Simulation summary

Calculations on Ag2CdSiS2Se2 [#5] (-0.8% biaxial strain in the (001) plane) with PET-MAD-S 1.6 (machine-learned potential) yield an average volume per atom of 24 Å³ per atom.
Calculations on ordered Sn0.5Si0.375Ge0.125 [#156] (+1.5% biaxial strain in the (0001) plane) with DFT (PBEsol) yield an average volume per atom of 28 Å³ per atom.
Calculations on Ag12Bi3Sn [#123] with vdW-DF yield an average volume per atom of 22 Å³ per atom.
Calculations on MgBeHg4S6 [#8] with HSE06 hybrid DFT yield an average volume per atom of 23 Å³ per atom.
With DFT-LDA, we obtain for Mg3Hg2S4Se [#119] an average volume per atom of 24 Å³ per atom.
With DFT (PBEsol), we obtain for PbMn2F6 [#162] (spins alternating (0001) planes) an average volume per atom of 15 Å³ per atom.
With DFT-LDA, we obtain for InAl3SbAs3 [#156] an average volume per atom of 25 Å³ per atom.
Calculations on LiZnSeH [#166] with DFT-LDA (remark: doubtful: it relaxed to a cell whose proportions differ from the given one's by over 8%) yield an average volume per atom of 15 Å³ per atom.
With CHGNet 0.3.0 (machine-learned potential), we obtain for NbW2Mo4 [#12] (at 4 GPa) an average volume per atom of 16 Å³ per atom.
Calculations on Ca4Pd3Zn [#25] with DFT (PBEsol) yield an average volume per atom of 23 Å³ per atom.
With r2SCAN meta-GGA, we obtain for Ga3AlAs3Sb [#160] an average volume per atom of 24 Å³ per atom.
With DFT (PBEsol), we obtain for Cd5Mg2STe6 [#8] an average volume per atom of 32 Å³ per atom.
With r²SCAN+rVV10, we obtain for Co3IrNi2 [P2/m] an average volume per atom of 11 Å³ per atom.
Calculations on Pb2RuTaO6 [#123] (+2% biaxial strain in the (110) plane) with r2SCAN meta-GGA yield an average volume per atom of 13 Å³ per atom.
With r²SCAN+D3(BJ), we obtain for ordered PSe1.5S0.5 [#8] an average volume per atom of 23 Å³ per atom.
Calculations on C4H8N10O8 [#2] with r²SCAN+D3(BJ) yield an average volume per atom of 9 Å³ per atom. As measured, it has a volume of 9.79 Å³/atom (296 K, diffraction).
With DFT (PBEsol), we obtain for Fe3Pd3Mn2 [#47] (remark: not the ground state) an average volume per atom of 13 Å³ per atom.
With GFN1-xTB (tight binding), we obtain for Ti7C2N5 [C2/m] (at 8 GPa) an average volume per atom of 9 Å³ per atom.
Calculations on K2SnAs2 [#72] with r2SCAN meta-GGA yield an average volume per atom of 34 Å³ per atom.
Calculations on rock-salt cadmium telluride [#225] (+0.75% biaxial strain in the (111) plane) with PET-MAD-S 1.6 (machine-learned potential) yield an average volume per atom of 28 Å³ per atom. In the lab, unstrained CdTe (F-43m) shows a volume of 34.01 Å³/atom (diffraction).
Calculations on Ag4In4Se5S3 [#1] (+1% biaxial strain in the (001) plane) with r2SCAN meta-GGA yield an average volume per atom of 27 Å³ per atom.
With SevenNet-l3i5+D3(BJ) (machine-learned potential), we obtain for Sr5B3O9F [#8] an average volume per atom of 15 Å³ per atom. In the lab, Sr5B3O9F (Pnma) shows a volume of 13.86 Å³/atom (diffraction).
With r2SCAN meta-GGA, we obtain for NaLiNb2S4 [P-3m1] an average volume per atom of 17 Å³ per atom.
With r2SCAN meta-GGA, we obtain for Tl2CuAuI6 [#139] an average volume per atom of 38 Å³ per atom.
Calculations on Pb3MgSe4 [#139] with GFN1-xTB (tight binding) yield an average volume per atom of 25 Å³ per atom.
With r2SCAN meta-GGA, we obtain for Hf3Ta3GeSi2 [#189] an average volume per atom of 18 Å³ per atom.
With r2SCAN meta-GGA, we obtain for Mn5B6 [#65] (no spin) an average volume per atom of 8 Å³ per atom.
With PET-OMat-S (machine-learned potential), we obtain for MnFe14Si [#65] (+2.25% uniaxial strain along [100]) an average volume per atom of 11 Å³ per atom.
Calculations on coronene (C24H12) with r²SCAN+D3(BJ)-ATM yield an average volume per atom of 10 Å³ per atom. In experiments on it, the volume is 9.92 Å³/atom (diffraction).
With DFT (PBEsol), we obtain for Lu2ScAuO6 [#2] an average volume per atom of 12 Å³ per atom.
With r2SCAN meta-GGA, we obtain for CsYO2 [#194] (at 10 GPa) an average volume per atom of 17 Å³ per atom.
With PET-OMat-S (machine-learned potential), we obtain for RuCo2CuAl4 [#139] (+1.5% biaxial strain in the (001) plane) an average volume per atom of 13 Å³ per atom.